SnFe3 [P63/mmc, no. 194], +1% biaxial strain in (10-10), no Poisson relaxation
functional: HSEsol
net spin moment: 2.14 μB/atom
measured: unstrained SnFe3 (P63/mmc): saturation moment per atom = 1.7 μB (single crystal, 2 K, SQUID magnetometry)